Calculated properties

Sc$_4$InN$_5$ (space group #12)
functional: PET-OMat-S+D3(BJ) (machine-learned potential)
polycrystalline shear modulus in the Voigt-Reuss-Hill approximation: 135.8 GPa
modulus of elasticity (Hill average): 331.8 GPa

Li2TaNbO6 (space group P4/mmm)
functional: HSE06@PBE
theoretical bandgap: 3.51 eV

beta-tin
functional: GFN1-xTB (tight binding)
volume per atom: 22.2 Å^3/atom
experimental value: volume 27.06 Å³/atom (298 K, diffraction)

tetragonal potassium hexabromostannate
functional: PBE
a: 7.551 Å
c-axis lattice parameter: 11.21 Å
calculated density: 3.514 g cm⁻³
avg. NN distance r$_{NN}$: 2.842 Å
experimental value: K2SnBr6 (phase not stated): density 3.783 g/cm³

scandium aluminate (space group #167)
functional: r2SCAN
frequency of the lowest Γ-point optical mode (negative values denote imaginary frequencies): -202.8 1/cm

CaHgOS (space group #186), -0.8% biaxial strain in the (0001) plane
functional: LDA
volume per atom: 18.8 Å^3/atom

Sb$_4$Se$_3$Te$_3$, sheet
functional: LDA
remark: doubtful: the gap is so narrow that the bands may be inverted
m$_e$*: 0.10 m0

GeSb$_2$STe$_3$, sheet, -1.6% uniaxial strain along a shortest lattice vector
functional: r2SCAN
remark: doubtful
IP: 4.43 eV